First-principles data

crystal & space group & case & method & remark & result & measured \\
\hline
cubic In₄PTe₃ & Pm3̄m & - & PET-OMAD-S (machine-learned potential) & - & θD^el 206.1 K & - \\
orthorhombic InGaS₂Se & Cmc2₁ & -2.25% uniaxial strain parallel to [010] & SevenNet-0+D3(BJ) (machine-learned potential) & without LO-TO splitting & highest-frequency Γ mode without LO–TO splitting 344 cm^-1 & - \\
tetragonal ScTiP₂ & P4/mmm & - & rev-vdW-DF2 & - & cell volume per atom 16.8 Å³/atom & - \\
monoclinic CrCo₂ & C2/m & in the unit cell of CrRh₂ & PBEsol & doubtful & largest atomic spin magnetic moment 2.334 μ_B & - \\
triclinic CdHgIn₂F₁₀ & P1̄ & - & PBEsol & - & θD^el 210.7 K & - \\
rhombohedral BaPtF₆ & R3̄m & - & LDA & - & compression modulus 90 GPa & - \\
Sn4SSe3 & R-3m & on the lattice of Pb4SSe3 & PET-OMat-S (machine-learned potential) & without LO-TO splitting & highest-frequency Γ mode without LO–TO splitting 176 cm^-1 & - \\
MnP-type WP & - & +1% (010) biaxial strain & PET-OMat-S (machine-learned potential) & without LO-TO splitting & highest-frequency Γ mode without LO–TO splitting 397 cm^-1 & - \\
C40 TaGe₂ & - & - & r²SCAN & - & cell volume per atom 16.0 Å³/atom & volume 15.79 Å³/atom (diffraction) \\
Zn2GeSiP4 & I-4 & - & r²SCAN & - & minimum optical phonon frequency ω_min at the Γ point (imaginary modes negative) 105.5 cm^-1; lattice thermal conductivity (κxx + κyy + κzz)/3 at room temperature 30.44 W/m·K; lattice thermal conductivity κ⊥ (normal to c) at room temperature 29.76 W/m·K; lattice contribution to the c-axis thermal conductivity at room temperature 31.81 W/m·K; lattice thermal conductivity (κxx + κyy + κzz)/3 at room temperature with one isotope per element 31.73 W/m·K & - \\
NaCuC2 & P4/mmm & +2% biaxial strain in the (110) plane & r2SCAN+D4 & doubtful & εs 6.3 & - \\
orthorhombic NbRuPtPd & Pmmm & - & r²SCAN & - & cell volume per atom 15.0 Å³/atom & - \\